Simulation summary

* CaY2O4 (Fd-3m): r2SCAN volume 16 Å^3/atom
* Cu3 Mg2 Zn1 (R-3m, No. 166): LDA volume 14 Å^3/atom
* O4 Pt1 Ru1 (Cmmm, No. 65), under an applied pressure of 6 GPa: r2SCAN volume 10 Å^3/atom
* Al2 C2 Ti3 V1 (P3m1, No. 156): r2SCAN volume 13 Å^3/atom
* YTiO (P4/nmm): MACE-MPA-0 (machine-learned potential) volume 16 Å^3/atom
* Ga1 In6 Lu1 N8 (P3m1, No. 156): PBEsol volume 15 Å^3/atom
* NiAs-type MgTe, (0001)-plane biaxial strain: +0.5%: PET-MAD-S 1.6 (machine-learned potential) volume 27 Å^3/atom; vs experiment: unstrained MgTe (P63mc): volume 33.00 Å³/atom (diffraction)
* H2 Na2 S1 Se1 (Pm, No. 6): PBEsol volume 18 Å^3/atom
* La1 Ru4 Y1 (F-43m, No. 216): r2SCAN volume 18 Å^3/atom
* Cl4 Pb1 Sr1 (R-3m, No. 166), 2/2 SL: PET-OMat-S (machine-learned potential) volume 29 Å^3/atom
* Mo4 Ru3 W1 (P4/mmm, No. 123): AM05 volume 15 Å^3/atom
* Hf2ZnNi3Al2 (P-4m2): HISS+SOC volume 14 Å^3/atom
* Ga2 In2 S5 Se1 (C2, No. 5), under uniaxial strain of -4.5% in the [100] direction: HSE06 volume 20 Å^3/atom
* Co1 In1 Ru1 Sc1 (F-43m, No. 216): HSE06 volume 16 Å^3/atom
* In2SbGaAlAs5 (Cm): MACE-MPA-0 (machine-learned potential) volume 28 Å^3/atom
* Au1 In1 Pd1 (C2/m, No. 12): MACE-MPA-0 (machine-learned potential) volume 18 Å^3/atom
* Sc4Cu3 (R-3m): SevenNet-l3i5 (machine-learned potential) volume 19 Å^3/atom
* S2 Se2 V1 W1 (Cm, No. 8): rVV10 volume 19 Å^3/atom
* Cd3 Cl3 Sb1 (Pm, No. 6): HSE06 volume 36 Å^3/atom
* ilmenite-type CuVO3 (R-3): PBEsol volume 10 Å^3/atom
* Ba2 Ir1 O4 (I4/mmm, No. 139): PBEsol volume 15 Å^3/atom
* ScBiSe3 (P21/m): LDA volume 26 Å^3/atom
* Al3 Au1 Ca3 Ge2 (P-62m, No. 189): r2SCAN+SOC volume 21 Å^3/atom
* Al1 As1 Se1 Sn1 (P3m1, No. 156): PBEsol+D3(BJ) (remark: doubtful: it relaxed to a cell whose proportions differ from the given one's by over 8%) volume 25 Å^3/atom